Computed values

In the lab, EuMnSbF (P4/nmm) shows a volume of 21.93 Å³/atom (293 K, diffraction). At the DFT (r2SCAN) level, EuMnSbF (No. 129) shows a volume of 21.4 Å³/atom.